First-principles data

* H6LiMg2Na (Pmc2_1): r²SCAN theoretical density 1.38 g cm⁻³, formation energy with respect to competing phases 24 meV per atom, cohesive energy 2.31 eV per atom
* Li4FePd5 (P4/mmm): r²SCAN V/N 13 Å³ per atom
* RbLaHf2O6 (Pmc21): r²SCAN formation energy -3.5 eV per atom
* Se2W (P-6m2): r²SCAN+rVV10 formation energy -0.6 eV per atom [experimental value: Se2W (P63/mmc): formation enthalpy = -0.64 eV per atom (at 298 K)]
* Cl2CrFLi (Pmmm): r²SCAN+U theoretical smallest valence-to-conduction band separation at the same k-point 0.48 eV
* CoO (Cmc2_1): r²SCAN+U theoretical density 5.24 g cm⁻³, formation energy with respect to competing phases 6 meV per atom [experimental value: CoO (Fm-3m): density = 6.44 g/cm³ (single crystal, 298 K)]
* BaS2 (C2/c): r²SCAN+rVV10 theoretical bandgap energy 1.9 eV [experimental value: BaS2 (C2/c): band gap = 2.72 eV (nanostructure, diffuse reflectance)]
* Ba2FeO6Ta (Cmmm), double counting: following, kelvin: 600: PBEsol+DMFT at 600 K proportion of states on the magnetic ions at the poorer edge of the DMFT band gap, defined as 0 if the gap is absent or set by a broad band 0.0 %
* Ir4La3Si3 (Cmcm): GGA-PBE B0 132 GPa
* Hg6Si3Te11 (P1), no spin: r²SCAN theoretical bandgap energy 1.0 eV
* CoPTa (Pnma): r²SCAN maximum local moment m_max 0.71 Bohr magnetons, saturation magnetic polarisation Js 0.23 T, absolute value of the spin polarization at EF 12 %, energy gain of the FM state over the most stable alternative spin configuration 18.5 meV per magnetic atom
* NaNbO3 (R3c): HSE theoretical bandgap energy 4.4 eV [experimental value: NaNbO3 (Pbcm): band gap = 3.4 eV (photoconductivity)]
* MoRb2Se4 (Pnma), compare: mixture: DFT-LDA V0 (LDA) 29.86 Å³ per atom, LDA-calculated formation enthalpy ΔHf at 0 K -0.791 eV per atom
* BaNiO3Rb (Cmce): r²SCAN+U formation energy -1.8 eV per atom
* Ba3Fe2O7 (Cmce): r²SCAN+U maximum local moment m_max 3.38 Bohr magnetons, saturation magnetic polarisation Js 0.55 T, energy gain of the FM state over the most stable alternative spin configuration 1.2 meV per magnetic atom
* Br3CdTl (Pnma): HSEsol magnetic moment per atom 0.0 μ_B/atom